Relaxed structures from a DFT study of interstitial Mo in InSb (F-43m)

They can include metastable forms and reference structures, such as a clean host or a free molecule. Learned potentials proposed many of the starting structures, and made any amorphous part.

A periodic cell (27 In, 1 Mo and 27 Sb atoms, net moment 4 μB), relaxed in DD-RSH-CAM:
55
Lattice="9.7811 0 -9.7811 0 9.7811 -9.7811 9.7811 9.7811 0" pbc="T T T"
Sb 14.774 14.628 -18.016
Sb 11.407 11.463 -17.874
Sb 17.849 17.918 -17.85
In 13.118 16.231 -16.444
In 16.215 19.55 -16.213
Sb 11.577 14.55 -14.836
Sb 11.43 8.152 -14.682
Sb 14.774 11.351 -14.731
Sb 17.971 14.654 -14.711
Sb 8.113 11.39 -14.627
Sb 14.571 17.845 -14.602
In 6.583 6.492 -13.062
In 13.141 12.944 -13.122
In 9.807 9.776 -13.043
In 9.835 16.33 -13.033
Mo 12.605 16.121 -12.805
Sb 11.452 11.427 -11.453
Sb 8.187 14.703 -11.452
Sb 14.703 14.656 -11.456
Sb 11.423 4.884 -11.416
Sb 8.171 8.148 -11.42
Sb 14.677 8.152 -11.423
Sb 4.899 11.409 -11.408
Sb 17.879 11.459 -11.409
Sb 11.283 18.168 -11.245
In 9.795 6.515 -9.789
In 3.231 6.613 -9.811
In 6.548 9.789 -9.795
In 13.041 9.781 -9.803
In 3.26 13.031 -9.782
In 9.823 13.074 -9.835
In 6.497 3.263 -9.711
In 9.607 0.144 -9.591
Sb 11.433 8.139 -8.167
Sb 4.912 8.162 -8.176
Sb 8.228 11.401 -8.203
Sb 11.435 14.706 -8.193
Sb 8.137 4.924 -8.142
Sb 14.634 11.396 -8.121
In 6.593 13.01 -6.572
In 3.24 3.293 -6.522
In 9.694 3.253 -6.496
In 0.031 6.525 -6.538
In 6.523 6.56 -6.505
In 3.272 9.776 -6.54
In 9.81 9.768 -6.53
Sb 4.902 4.895 -4.899
Sb 8.2 8.146 -4.884
Sb 11.409 11.421 -4.898
In 0.003 3.259 -3.254
In 3.271 6.515 -3.269
In 6.561 9.744 -3.259
In 3.201 0.027 -3.197
In 6.514 3.283 -3.231
In 6.564 6.53 -0.056

A periodic cell (27 In, 1 Mo and 27 Sb atoms, charge +4), relaxed in DD-RSH-CAM:
55
Lattice="9.7811 0 -9.7811 0 9.7811 -9.7811 9.7811 9.7811 0" pbc="T T T"
Sb 11.468 11.451 -17.887
Sb 14.685 14.653 -17.941
Sb 17.923 17.904 -17.926
In 9.791 6.548 -16.275
In 13.011 9.753 -16.27
In 16.291 13.055 -16.291
Sb 14.697 11.379 -14.701
Sb 17.936 14.656 -14.685
Sb 11.414 8.133 -14.648
Sb 8.179 11.446 -14.598
Sb 11.504 14.723 -14.555
Sb 14.632 17.851 -14.641
In 9.799 3.282 -13.03
In 13.031 6.511 -13.03
In 6.66 6.565 -13.03
In 9.787 9.745 -13.048
In 16.272 9.752 -13.016
In 13.036 12.846 -13.028
Mo 13.033 16.328 -13.026
Sb 17.889 11.444 -11.467
Sb 14.558 14.704 -11.5
Sb 11.414 4.889 -11.415
Sb 14.649 8.133 -11.418
Sb 4.911 11.408 -11.37
Sb 11.364 11.373 -11.37
Sb 8.119 14.643 -11.381
Sb 11.409 17.842 -11.427
Sb 8.167 8.185 -11.347
In 13.032 3.28 -9.801
In 9.791 6.482 -9.795
In 16.276 6.546 -9.793
In 13.046 9.745 -9.795
In 9.778 13.052 -9.777
In 9.668 0.195 -9.654
In 6.56 3.26 -9.71
In 6.539 9.809 -9.741
In 3.246 6.567 -9.609
Sb 11.346 8.184 -8.174
Sb 14.593 11.433 -8.171
Sb 8.142 4.938 -8.132
Sb 4.929 8.192 -8.11
Sb 8.145 11.458 -8.14
Sb 11.379 14.648 -8.123
In 13.043 6.573 -6.672
In 6.628 0.187 -6.616
In 3.255 3.276 -6.479
In 9.744 3.278 -6.542
In 6.483 6.492 -6.486
In 9.749 9.807 -6.536
Sb 4.866 4.89 -4.868
Sb 8.111 8.188 -4.933
Sb 11.373 11.406 -4.906
In 6.479 3.274 -3.259
In 3.247 0.108 -3.238
In 9.604 6.565 -3.241

A periodic cell (27 In, 1 Mo and 27 Sb atoms, charge +4, net moment 4 μB), relaxed in DD-RSH-CAM with forces of up to 0.16 eV/Å left:
55
Lattice="9.7811 0 -9.7811 0 9.7811 -9.7811 9.7811 9.7811 0" pbc="T T T"
Sb 11.462 11.432 -17.896
Sb 14.681 14.654 -17.938
Sb 17.921 17.889 -17.926
In 9.79 6.536 -16.274
In 13.029 9.767 -16.268
In 16.289 13.059 -16.291
Sb 11.409 8.133 -14.653
Sb 14.68 11.387 -14.684
Sb 17.935 14.655 -14.684
Sb 14.676 17.92 -14.681
Sb 8.168 11.431 -14.601
Sb 11.429 14.68 -14.631
In 9.792 3.288 -13.041
In 6.63 6.542 -13.03
In 13.03 6.526 -13.032
In 9.792 9.763 -13.03
In 16.267 9.766 -13.035
In 13.032 12.938 -13.031
Mo 13.042 16.377 -13.019
Sb 17.896 11.426 -11.464
Sb 11.409 4.882 -11.411
Sb 14.652 8.132 -11.413
Sb 8.158 8.171 -11.367
Sb 4.905 11.411 -11.374
Sb 11.38 11.383 -11.384
Sb 8.123 14.649 -11.382
Sb 14.633 14.668 -11.428
Sb 11.374 17.916 -11.386
In 13.04 3.289 -9.793
In 9.794 6.52 -9.797
In 16.273 6.534 -9.792
In 13.028 9.762 -9.797
In 9.775 13.057 -9.775
In 9.674 0.154 -9.664
In 6.571 3.241 -9.703
In 6.532 9.811 -9.749
In 3.248 6.545 -9.645
Sb 11.368 8.167 -8.162
Sb 14.598 11.42 -8.164
Sb 8.143 4.94 -8.134
Sb 4.912 8.174 -8.12
Sb 8.144 11.43 -8.138
Sb 11.381 14.651 -8.126
In 6.618 0.15 -6.608
In 9.729 3.256 -6.555
In 13.037 6.548 -6.63
In 3.243 3.284 -6.487
In 6.483 6.524 -6.485
In 9.755 9.805 -6.527
Sb 4.87 4.882 -4.872
Sb 8.121 8.168 -4.912
Sb 11.376 11.409 -4.903
In 3.249 0.111 -3.244
In 6.487 3.285 -3.244
In 9.65 6.541 -3.247

A periodic cell (27 In, 1 Mo and 27 Sb atoms, charge -2, net moment 2 μB), relaxed in DD-RSH-CAM:
55
Lattice="9.7811 0 -9.7811 0 9.7811 -9.7811 9.7811 9.7811 0" pbc="T T T"
Sb 14.784 14.438 -18.137
Sb 11.427 11.472 -17.929
Sb 17.963 17.961 -17.874
In 13.097 9.927 -16.211
In 6.554 9.525 -15.927
In 13.646 14.978 -15.686
Sb 13.783 17.959 -15.28
Sb 8.241 11.5 -14.76
Sb 17.855 14.837 -14.832
Sb 11.437 8.242 -14.665
Sb 14.806 11.513 -14.61
Sb 11.23 14.161 -14.104
In 16.092 16.805 -13.681
Mo 13.413 15.955 -13.218
In 13.053 6.554 -13.057
In 19.372 13.209 -13.066
In 9.862 9.963 -13.011
In 13.612 13.19 -12.575
Sb 8.096 8.173 -11.651
Sb 4.864 11.352 -11.587
Sb 11.343 4.963 -11.448
Sb 14.643 8.197 -11.38
Sb 11.66 11.441 -11.353
Sb 17.868 11.441 -11.419
Sb 8.099 14.71 -11.391
Sb 11.356 17.938 -11.429
Sb 15.218 15.344 -11.148
In 6.508 9.751 -9.917
In 9.851 13.051 -9.893
In 9.75 0.074 -9.758
In 16.312 6.604 -9.753
In 9.704 6.666 -9.796
In 15.999 12.9 -9.811
In 3.26 6.593 -9.728
In 12.946 9.651 -9.563
Sb 8.044 4.832 -8.346
Sb 8.289 11.276 -8.31
Sb 11.484 14.621 -8.183
Sb 4.877 8.282 -8.123
Sb 14.731 11.179 -7.954
Sb 11.601 7.78 -7.922
In 6.726 12.916 -6.653
In 9.815 3.499 -6.626
In 0.138 6.534 -6.58
In 6.498 6.473 -6.639
In 9.893 9.63 -6.646
In 13.056 12.937 -6.507
Sb 8.144 8.107 -4.998
Sb 4.869 4.896 -4.93
Sb 11.182 11.511 -4.934
In 12.843 9.837 -3.377
In 6.563 3.274 -3.329
In 9.731 6.511 -3.305
In 6.573 9.71 -3.293
In 3.193 3.183 -0.188

A periodic cell (27 In, 1 Mo and 27 Sb atoms, charge -3, net moment 3 μB), relaxed in DD-RSH-CAM:
55
Lattice="9.7811 0 -9.7811 0 9.7811 -9.7811 9.7811 9.7811 0" pbc="T T T"
Sb 14.746 14.572 -18.068
Sb 11.428 11.54 -17.892
Sb 17.971 18.009 -17.889
In 13.115 9.93 -16.245
In 6.53 9.474 -15.902
In 13.874 14.591 -15.378
Sb 13.762 17.766 -15.269
Sb 17.855 14.792 -14.911
Sb 8.229 11.494 -14.756
Sb 11.433 8.258 -14.688
Sb 14.768 11.616 -14.678
Sb 11.341 14.185 -13.856
In 16.178 16.821 -13.723
In 13.052 6.583 -13.06
In 19.388 13.217 -13.095
In 9.856 9.958 -13.004
Mo 13.511 15.963 -13.047
In 13.862 13.182 -12.283
Sb 8.137 8.131 -11.647
Sb 4.815 11.336 -11.611
Sb 11.366 4.954 -11.456
Sb 11.264 17.992 -11.49
Sb 14.624 8.262 -11.391
Sb 11.622 11.475 -11.379
Sb 17.857 11.471 -11.443
Sb 8.017 14.727 -11.421
Sb 5.602 5.797 -11.013
In 6.436 9.668 -9.983
In 9.771 13.03 -9.956
In 12.917 16.327 -9.867
In 9.727 6.619 -9.758
In 16.295 6.653 -9.761
In 15.988 12.943 -9.832
In 9.758 0.144 -9.745
In 12.893 9.693 -9.564
Sb 8.268 11.192 -8.42
Sb 8.105 4.778 -8.274
Sb 4.771 8.219 -8.204
Sb 11.422 14.592 -8.237
Sb 14.745 11.177 -7.963
Sb 11.625 7.775 -7.902
In 6.739 12.864 -6.796
In 6.459 6.47 -6.712
In 9.872 9.618 -6.679
In 0.133 6.549 -6.614
In 13.038 12.94 -6.554
In 9.913 3.571 -6.445
Sb 8.074 8.128 -5.052
Sb 4.837 4.909 -4.963
Sb 11.181 11.495 -4.971
In 12.858 9.78 -3.454
In 6.511 3.259 -3.357
In 6.525 9.784 -3.352
In 9.642 6.525 -3.344
In 3.249 3.229 -0.138

A periodic cell (27 In, 1 Mo and 27 Sb atoms, charge -1, net moment 3 μB), relaxed in DD-RSH-CAM with forces of up to 0.11 eV/Å left:
55
Lattice="9.7811 0 -9.7811 0 9.7811 -9.7811 9.7811 9.7811 0" pbc="T T T"
Sb 14.851 14.493 -18.183
Sb 11.404 11.55 -17.797
Sb 17.751 17.945 -17.737
In 9.834 13.249 -16.115
In 16.043 19.502 -16.033
Sb 18.188 14.489 -14.819
Sb 11.437 8.179 -14.673
Sb 8.135 11.426 -14.697
Sb 14.762 11.367 -14.739
Sb 11.702 14.887 -14.682
Sb 14.592 17.509 -14.574
In 6.867 6.352 -13.195
In 9.808 9.84 -13.053
In 13.161 13.035 -13.134
In 6.49 13.003 -13.045
In 12.926 19.416 -12.981
In 9.787 16.313 -12.873
Mo 12.593 16.642 -12.617
Sb 14.673 14.891 -11.639
Sb 8.216 8.135 -11.472
Sb 4.866 11.288 -11.506
Sb 11.476 11.478 -11.474
Sb 11.442 4.877 -11.428
Sb 14.687 8.178 -11.428
Sb 17.811 11.544 -11.374
Sb 8.134 14.609 -11.421
Sb 10.998 18.253 -11.098
In 3.254 12.922 -9.876
In 6.35 3.464 -9.805
In 9.8 6.514 -9.793
In 6.496 9.69 -9.847
In 13.064 9.845 -9.808
In 9.787 12.999 -9.794
In 12.802 16.373 -9.809
In 9.436 0.308 -9.399
Sb 4.831 8.095 -8.216
Sb 11.486 8.135 -8.216
Sb 8.21 11.252 -8.218
Sb 11.401 14.63 -8.152
Sb 8.156 4.91 -8.142
Sb 14.694 11.429 -8.121
In 13.229 6.369 -6.878
In 0.069 6.561 -6.573
In 3.284 9.774 -6.564
In 6.626 12.958 -6.609
In 6.518 6.561 -6.539
In 9.841 9.684 -6.507
In 13.032 13.03 -6.511
Sb 4.903 4.89 -4.909
Sb 8.198 8.091 -4.854
Sb 11.479 11.319 -4.897
In 3.288 6.523 -3.277
In 6.589 9.769 -3.265
In 0.1 3.139 -3.228
In 6.604 6.564 -0.07

A periodic cell (27 In, 1 Mo and 27 Sb atoms, charge +1, net moment 3 μB), relaxed in DD-RSH-CAM:
55
Lattice="9.7811 0 -9.7811 0 9.7811 -9.7811 9.7811 9.7811 0" pbc="T T T"
In 16.315 16.319 -19.529
Sb 14.705 14.614 -17.958
Sb 11.441 11.482 -17.864
Sb 17.922 17.994 -17.921
In 19.528 16.317 -16.311
Sb 14.847 17.861 -14.866
Sb 11.391 8.132 -14.669
Sb 14.679 11.353 -14.681
Sb 17.96 14.607 -14.7
Sb 8.203 11.486 -14.62
Sb 11.509 14.747 -14.557
In 16.375 16.281 -13.113
In 13.03 6.521 -13.033
In 9.763 9.745 -13.041
In 3.278 9.804 -13.003
In 13.032 12.906 -13.03
Mo 13.073 16.864 -12.992
Sb 14.559 14.734 -11.496
Sb 11.399 4.9 -11.405
Sb 8.123 8.136 -11.412
Sb 14.668 8.127 -11.395
Sb 4.886 11.413 -11.395
Sb 11.38 11.353 -11.383
Sb 17.856 11.483 -11.443
Sb 8.102 14.611 -11.358
Sb 11.189 17.862 -11.224
In 13.031 3.271 -9.797
In 6.477 3.361 -9.799
In 9.766 6.524 -9.783
In 13.043 9.745 -9.767
In 6.502 9.766 -9.779
In 9.762 12.99 -9.76
In 9.709 0.21 -9.712
In 12.94 16.288 -9.686
Sb 4.867 8.137 -8.158
Sb 14.62 11.48 -8.199
Sb 8.146 4.914 -8.135
Sb 11.4 8.135 -8.143
Sb 8.15 11.351 -8.129
Sb 11.358 14.61 -8.102
In 6.574 0.211 -6.568
In 13.093 6.498 -6.612
In 3.242 3.255 -6.477
In 9.821 3.361 -6.465
In 6.496 6.523 -6.516
In 3.239 9.746 -6.517
In 9.8 9.758 -6.481
In 6.521 12.991 -6.518
Sb 4.874 4.899 -4.883
Sb 8.139 8.133 -4.883
Sb 11.426 11.38 -4.854
In 0.024 3.253 -3.253
In 6.483 3.27 -3.252
In 9.668 6.488 -3.194
In 6.515 9.743 -3.24

A periodic cell (27 In, 1 Mo and 27 Sb atoms, charge +1, net moment 5 μB), relaxed in DD-RSH-CAM:
55
Lattice="9.7811 0 -9.7811 0 9.7811 -9.7811 9.7811 9.7811 0" pbc="T T T"
Sb 11.444 11.438 -17.9
Sb 14.676 14.669 -17.919
Sb 17.921 17.92 -17.923
In 9.775 6.521 -16.283
In 13.034 9.764 -16.278
Sb 11.402 8.142 -14.658
Sb 14.667 11.406 -14.667
Sb 11.386 14.655 -14.679
Sb 17.909 14.669 -14.677
Sb 14.725 18.012 -14.728
Sb 8.162 11.438 -14.617
In 9.776 3.284 -13.044
In 6.529 6.529 -13.046
In 13.03 6.511 -13.032
In 9.782 9.764 -13.025
In 16.281 9.765 -13.034
In 13.035 13.008 -13.026
Mo 13.051 16.39 -13.012
Sb 11.398 4.893 -11.402
Sb 14.657 8.142 -11.407
Sb 8.133 8.156 -11.401
Sb 4.88 11.415 -11.401
Sb 11.394 11.405 -11.394
Sb 17.909 11.428 -11.439
Sb 14.693 14.635 -11.364
Sb 8.146 14.669 -11.389
Sb 11.336 18.011 -11.336
In 13.045 3.282 -9.782
In 9.788 6.54 -9.785
In 16.285 6.522 -9.78
In 6.502 9.782 -9.778
In 13.031 9.766 -9.782
In 9.762 13.025 -9.767
In 9.701 0.115 -9.687
In 6.577 3.225 -9.704
In 3.231 6.528 -9.746
Sb 14.624 11.429 -8.153
Sb 8.146 4.944 -8.135
Sb 4.878 8.157 -8.146
Sb 11.4 8.16 -8.136
Sb 8.132 11.4 -8.148
Sb 11.381 14.668 -8.149
In 6.595 0.115 -6.581
In 9.727 3.242 -6.553
In 3.237 3.284 -6.504
In 6.494 6.54 -6.493
In 13.056 6.536 -6.535
In 9.766 9.785 -6.516
In 6.514 13.026 -6.518
Sb 4.879 4.893 -4.882
Sb 8.146 8.159 -4.882
Sb 11.384 11.421 -4.896
In 3.239 0.039 -3.261
In 6.499 3.282 -3.236
In 9.75 6.536 -3.228

A periodic cell (27 In and 27 Sb atoms), relaxed in HSE06 with forces of up to 0.13 eV/Å left:
54
Lattice="9.7811 0 -9.7811 0 9.7811 -9.7811 9.7811 9.7811 0" pbc="T T T"
Sb 11.419 11.413 -17.95
Sb 14.677 14.658 -17.933
Sb 17.946 17.914 -17.929
In 6.535 9.764 -16.298
In 9.787 13.031 -16.31
In 13.05 16.276 -16.315
Sb 11.433 8.148 -14.684
Sb 8.162 11.403 -14.676
Sb 14.692 11.395 -14.685
Sb 11.428 14.647 -14.679
Sb 17.946 14.654 -14.679
Sb 14.677 17.904 -14.681
In 9.798 16.281 -13.051
In 16.314 16.283 -13.051
In 13.047 19.534 -13.051
In 9.805 9.779 -13.048
In 6.535 13.039 -13.05
In 13.07 13.028 -13.05
Sb 11.42 4.883 -11.429
Sb 8.161 8.149 -11.429
Sb 14.695 8.122 -11.408
Sb 4.894 11.402 -11.435
Sb 11.442 11.395 -11.41
Sb 17.937 11.394 -11.417
Sb 8.179 14.65 -11.416
Sb 14.688 14.658 -11.413
Sb 11.413 17.916 -11.415
In 6.537 3.248 -9.777
In 9.788 6.516 -9.798
In 6.533 9.781 -9.801
In 13.069 9.76 -9.778
In 9.81 13.019 -9.78
In 6.55 16.274 -9.778
In 13.052 16.289 -9.79
In 9.787 19.55 -9.781
Sb 8.161 4.887 -8.158
Sb 4.9 8.149 -8.172
Sb 11.423 8.134 -8.165
Sb 8.171 11.39 -8.159
Sb 11.429 14.658 -8.151
Sb 14.688 11.398 -8.146
In 3.271 3.244 -6.517
In 0.021 6.508 -6.518
In 6.52 6.516 -6.537
In 3.27 9.782 -6.545
In 9.79 9.755 -6.527
In 6.54 13.026 -6.533
Sb 4.901 4.882 -4.899
Sb 8.158 8.129 -4.897
Sb 11.415 11.39 -4.898
In 3.276 6.515 -3.269
In 6.531 9.757 -3.265
In 9.792 13.019 -3.263
In 3.274 3.257 -0.02

A periodic cell (27 In, 1 Mo and 27 Sb atoms, charge +1, atomic moments summing to 3.9 μB), relaxed in r2SCAN+rVV10 with forces of up to 0.17 eV/Å left:
55
Lattice="9.7811 0 -9.7811 0 9.7811 -9.7811 9.7811 9.7811 0" pbc="T T T"
Sb 11.445 11.437 -17.901
Sb 14.679 14.673 -17.92
Sb 17.923 17.931 -17.921
In 9.769 6.522 -16.288
In 13.035 9.761 -16.276
Sb 11.399 8.139 -14.66
Sb 14.667 11.404 -14.667
Sb 11.381 14.65 -14.685
Sb 17.909 14.665 -14.684
Sb 14.716 18.014 -14.724
Sb 8.161 11.436 -14.617
In 6.534 6.521 -13.052
In 9.773 3.284 -13.043
In 13.03 6.517 -13.032
In 9.783 9.76 -13.025
In 16.28 9.764 -13.033
In 13.037 13.004 -13.026
Mo 13.062 16.399 -12.998
Sb 11.399 4.896 -11.405
Sb 14.659 8.141 -11.404
Sb 8.13 8.154 -11.404
Sb 4.887 11.425 -11.394
Sb 11.396 11.403 -11.396
Sb 17.909 11.428 -11.438
Sb 14.7 14.627 -11.357
Sb 8.147 14.672 -11.384
Sb 11.339 18.014 -11.342
In 13.042 3.287 -9.781
In 9.783 6.539 -9.789
In 16.293 6.527 -9.774
In 6.502 9.779 -9.776
In 13.032 9.765 -9.784
In 9.764 13.022 -9.771
In 9.709 0.112 -9.695
In 6.575 3.227 -9.704
In 3.227 6.522 -9.74
Sb 14.625 11.428 -8.151
Sb 8.149 4.939 -8.133
Sb 4.876 8.155 -8.146
Sb 11.398 8.161 -8.142
Sb 8.133 11.398 -8.148
Sb 11.375 14.666 -8.147
In 6.586 0.11 -6.571
In 9.732 3.239 -6.549
In 3.238 3.284 -6.505
In 6.494 6.538 -6.496
In 13.05 6.534 -6.544
In 9.767 9.782 -6.515
In 6.509 13.023 -6.521
Sb 4.877 4.896 -4.881
Sb 8.143 8.159 -4.883
Sb 11.383 11.426 -4.897
In 3.243 0.062 -3.255
In 6.503 3.287 -3.238
In 9.745 6.533 -3.233
